First-principles data

Crystal	Space group	System	experimental value	Functional	Result
tetragonal Li$_{2}$AgPS$_{4}$	I$\bar{4}$2m, no. 121	-	-	r2SCAN meta-GGA	formation energy from the elements -0.81 eV per atom
cubic FeNi$_{3}$P$_{2}$ (iron nickel phosphide)	Pn$\bar{3}$m, no. 224	-	-	r2SCAN meta-GGA	volume 11.5 Å3/atom
WZ indium monophosphide	-	-	InP (P63mc): band gap = 1.42 eV (nanostructure, 300 K, photoluminescence)	GW (G0W0@r2SCAN)	calculated energy gap 1.46 eV
Mn6ZnInC2	Fm-3m	-	-	r2SCAN meta-GGA	mass density 6.77 g/cc; energy relative to competing phases -13 meV/atom; atomization energy per atom 3.97 eV per atom; DOS at E$_{F}$ 0.26 per eV per atom
cubic Eu$_{3}$SbBr$_{3}$	Pm$\bar{3}$m, no. 221	-	-	r2SCAN meta-GGA	net spin moment 3.00 μB per atom
monoclinic Ca$_{2}$ScAlO$_{5}$ (calcium scandium aluminum oxide)	Cc, no. 9	-	-	r2SCAN meta-GGA	volume 12.8 Å3/atom
Sr2CoMoO6	Fm-3m	-	-	r2SCAN+U	net spin moment 0.00 μB per atom
hexagonal ZrB (zirconium monoboride)	P$\bar{6}$m2, no. 187	nonmagnetic calculation	ZrB (cubic, Fm-3m): density = 6.7 g/cm³ (theoretical density)	DFT (PBE)	mass density 6.19 g/cc; atomization energy per atom 6.97 eV per atom; DOS at E$_{F}$ 0.34 per eV per atom